Crystal  Space group  Case  Method  Remark  Result  observed
KNaVF6  F-43m  -2% biaxial strain in the (001) plane  DFT (PBEsol)  -  volume per atom 15.0 Å³/atom  -
ZrGe3O8  C222  +1% biaxial strain in the (001) plane  rigid-ion Morse (force field)  -  total energy per atom referenced to zero strain 2.203 meV/atom; mean in-plane stress (negative in compression) 3.119 GPa  -
Li₈GeO₆  #185  -  DFT-LDA  -  calculated lowest direct bandgap 3.860 eV  -
Zn₂SnO₄  #55  (001) plane strained biaxially by -0.5%  r2SCAN meta-GGA  -  volume per atom 11.5 Å³/atom  -
Cs₂Sn₂Cl₃Br₃  #99  -  PET-OMAD-S+D3(BJ) (machine-learned potential)  -  stiffness matrix element C44 4.37 GPa; polycrystalline Poisson's ratio ν (Hill average) 0.314  -
WMoO4  -  sheet  HSE06 hybrid DFT  -  valence band maximum below the vacuum level 7.26 eV  -
Gd2PtAl6Si4  R-3m  -  PBE+U  -  total magnetic moment per atom 1.10 μB/atom  -
Hf₂ZrCrC₄  #12  -  DFT (PBE)  -  mean distance between the chromium site and the 6 closest atoms 2.211 Å  -
zinc blende GaN  #216  (001) plane strained biaxially by +0.75%  MACE-MPA-0 (machine-learned potential)  -  volume per atom 11.8 Å³/atom  unstrained GaN (P63mc): volume 11.52 Å³/atom (diffraction)
Ba₂FeTaO₆  #123  -  DFT (PBE)  not the ground state  volume per atom 13.7 Å³/atom  -
Bi₂RuFeO₆  #146  +2.4% uniaxial strain parallel to [0001]  MACE-MPA-0 (machine-learned potential)  -  volume per atom 13.2 Å³/atom  -
Ti2TaMoRu4  P4/mmm  -  r2SCAN meta-GGA  -  volume per atom 14.9 Å³/atom  -
BiIn₂SbTe₆  #160  (001) plane strained biaxially by +1%  PBE+D3(BJ)  -  (001) out-of-plane strain -1.369 %  -
CuAu  #221  -  PET-OMAD-S (machine-learned potential)  -  volume per atom 14.1 Å³/atom  CuAu (P4/mmm): volume 14.39 Å³/atom (diffraction)
Th₂AlAu₃  #187  -  MACE-MPA-0 (machine-learned potential)  -  frequency of the lowest Γ-point optical mode (negative values denote imaginary frequencies) -28.75 cm^-1  -
cubic SrSnO₃  #221  -  DFT (PBEsol)  -  volume per atom 13.3 Å³/atom  SrSnO3 (Pnma): volume 13.07 Å³/atom (diffraction)
Cu₂InAlO₄  #164  -  vdW-DF-C09  doubtful  hole effective mass (harmonic mean over directions) 3.517 m₀  -
SrAg₄Bi₂  #166  -  SevenNet-l3i5 (machine-learned potential)  -  stiffness matrix element C11 49.50 GPa; stiffness matrix element C12 44.62 GPa; stiffness matrix element C13 18.67 GPa; stiffness matrix element C33 40.89 GPa; stiffness matrix element C44 -15.72 GPa  -
CdZn3O4  I-42m  -  DFT (PBEsol)  -  K0 134 GPa  -
NaLi₂CuMoSe₄  #111  -  DFT (PBE)  not the ground state  formation enthalpy -0.65 eV/atom  -
HfS₃  -  2D sheet  HSE06 hybrid DFT  -  valence band maximum below the vacuum level 6.49 eV  -
TiSi3O8  P3m1  -  DFT (PBE)  doubtful  CBM effective mass 4.53 m₀  -
W4Se7Te  P3m1  -3% biaxial strain in the (0001) plane  GFN1-xTB (tight binding)  -  volume per atom 17.9 Å³/atom  -
TaPtAs2Br2  Pm  +1% uniaxial strain along [010]  PBE+D3(BJ)  -  longest Ta bond length in the first coordination shell 2.869 Å  -